Simulation summary

intermetallic Fe₂Co₂Pd₃Ni (P2/m), +1.6% equibiaxial strain in (001), other strain components zero / PBE / calculated energy band gap 0.00 eV
MoS3 (P21/m) / rVV10 / lowest optical phonon frequency at Γ (imaginary shown as negative) 69.50 1/cm
Ni (I4/mmm) / PW91 (remark: doubtful) / average DOS within approximately ±0.4 eV of the Fermi level 2.134 states/eV per atom
chromium molybdenum oxide Cr₂MoO₉ (Cmmm) / PET-OMAD-S (machine-learned potential) (remark: without LO-TO splitting) / highest phonon wavenumber at q = 0 (without LO–TO splitting) 828 1/cm
Sn4Si4C5Ge3 (P3m1), +1.2% biaxial strain in the (0001) plane / rev-vdW-DF2 / (0001) out-of-plane strain -0.198 %
rubidium chloride RbCl (Pm3̄m), +1.2% [110] uniaxial strain / GW (G0W0 from LDA) / calculated energy band gap 7.74 eV; vs expt.: unstrained RbCl (NaCl type, Fm-3m): band gap 8.2 eV
tin tungsten oxide SnWO₅ (Pm), +1% isotropic strain within the (001) plane / PBE (remark: doubtful: the gap is so narrow that the bands may be inverted) / mh* (harmonic average over directions) 2.219 m_e
cesium rubidium bismuth fluoride Cs₂RbBiF₆ (Fm3̄m) / PBE / cell volume per atom 24.8 Å³ per atom; vs expt.: volume 22.96 Å³/atom (diffraction)